First-principles data

Sn3PbS3Se in #8 was studied in DFT-PBEsol, where its mass per unit volume equals 6.184 g/cm^3, its average nearest-neighbour interatomic distance equals 2.854 angstrom, its a-axis length equals 13.68 angstrom, its b-axis length equals 4.122 angstrom, its c lattice constant equals 7.143 angstrom and its β angle of the conventional unit cell equals 99.94 deg.
Within DFT-PBEsol, La2O in P4/mmm is found to have an enthalpy of formation of -1.9 eV atom⁻¹.
In4GaAl3Sb8 in I-4m2 was studied in DFT-PBEsol, where its wavenumber of the lowest-lying optical phonon at the Brillouin zone centre (negative if imaginary) equals 32.05 cm⁻¹, its κ_l,avg (300 K) equals 11.62 W m-1 K-1, its κ_lat ⊥ c at 300 K equals 11.79 W m-1 K-1, its lattice contribution to the c-axis thermal conductivity at 300 K equals 11.26 W m-1 K-1 and its average lattice thermal conductivity of the isotopically pure crystal at 300 K equals 11.68 W m-1 K-1.
rubidium palladium hydride (Rb2PdH6) in #225 (+0.8% axial strain in the [110] direction) was studied in DFT-PBEsol, where its wavenumber of the lowest-lying optical phonon at the Brillouin zone centre (negative if imaginary) equals 73.74 cm⁻¹, its relative permittivity ε_r (electronic contribution, averaged over directions) equals 2.844 and its n_∞ (orientational average) equals 1.687.
GaAl3N4 in Amm2 (-1.5% biaxial strain in the (001) plane, other dimensions held) was studied in DFT (r2SCAN), where its strain energy per atom equals 7.568 meV atom⁻¹ and its direction-averaged in-plane stress σ_ip (positive for tension) equals -7.439 GPa.
Within PET-OMat-S (machine-learned potential), indium nickel bismuth antimonide (In4Ni4BiSb3) in #215 is found to have a Hill shear modulus of 30.12 GPa, a VRH Young's modulus of 79.93 GPa, a Γ-point frequency of the computational cell's topmost phonon branch of 175.5 cm⁻¹, a mixing energy relative to InNiSb and InNiBi in the F-43m structure of 3.670 meV atom⁻¹, a Poisson's ratio (Hill) of 0.327 and an aggregate compressional wave velocity V_P of 3.746 km s⁻¹.
Within DFT-PBEsol, thallium indium sulfide (TlInS) in #63 (fixed KInS cell) is found to have a wavenumber of the lowest-lying optical phonon at the Brillouin zone centre (negative if imaginary) of 14.36 cm⁻¹.
Cd3HgSeTe3 in R3m was studied in DFT (r2SCAN) (remark: without LO-TO splitting), where its highest-frequency Γ mode without LO–TO splitting equals 166 cm⁻¹.
In3NAs2 in #156 (-1.5% axial strain in the [0001] direction) was studied in hybrid DFT (HSE06), where its average DOS within approximately ±0.2 eV of the Fermi level equals 0.080 states/eV per atom.
Na2SICl3Br2 in Fmm2 was studied in DFT (r2SCAN), where its electron band mass equals 0.42 m_0.
Within DFT (r2SCAN), magnesium cadmium zinc oxide (Mg2CdZn2O5) in #160 is found to have a wavenumber of the lowest-lying optical phonon at the Brillouin zone centre (negative if imaginary) of 44.94 cm⁻¹, a κ_l,avg (300 K) of 18.02 W m-1 K-1, a κ_lat ⊥ c at 300 K of 23.78 W m-1 K-1 and an average lattice thermal conductivity of the isotopically pure crystal at 300 K of 19.14 W m-1 K-1.
nickel diphosphide in #58 (fixed NiAs2 cell) was studied in DFT-PBEsol, where its average DOS within approximately ±0.2 eV of the Fermi level equals 0.411 states/eV per atom.
sodium gold fluoride (NaAuF2) in #166 was studied in DFT (r2SCAN), where its cell volume per atom equals 15 Å3/atom.
the Ti-Pd-Zn compound Ti3Pd2Zn in #99 was studied in DFT (r2SCAN), where its average DOS within approximately ±0.2 eV of the Fermi level equals 0.658 states/eV per atom, its spin polarization near the Fermi level equals 4.50 %, its largest atomic spin magnetic moment equals 0.759 μ_B, its polarization-averaged intraband plasma energy equals 3.420 eV, its basal-plane Drude plasma energy ħω_p equals 3.699 eV and its intraband plasma frequency ω_p (E ∥ c) equals 2.779 eV.
CdZn4S3Te2 in #160 ((11-20) biaxial strain, ε = +1.5%) was studied in DFT-PBEsol (remark: without LO-TO splitting), where its highest-frequency Γ mode without LO–TO splitting equals 320 cm⁻¹.
Within hybrid DFT (HSE06), BaZnTe2O7 in #40 is found to have an a-axis length of 5.550 angstrom, a b-axis length of 15.52 angstrom, a c lattice constant of 7.311 angstrom, a mass per unit volume of 6.010 g/cm^3, an average nearest-neighbour interatomic distance of 1.987 angstrom and a smallest first-neighbour distance of barium of 2.814 angstrom. Experiment gives BaZnTe2O7 (Ama2) a = 5.55, b = 15.316, c = 7.31 Å (296 K, diffraction, on the paper's own axes).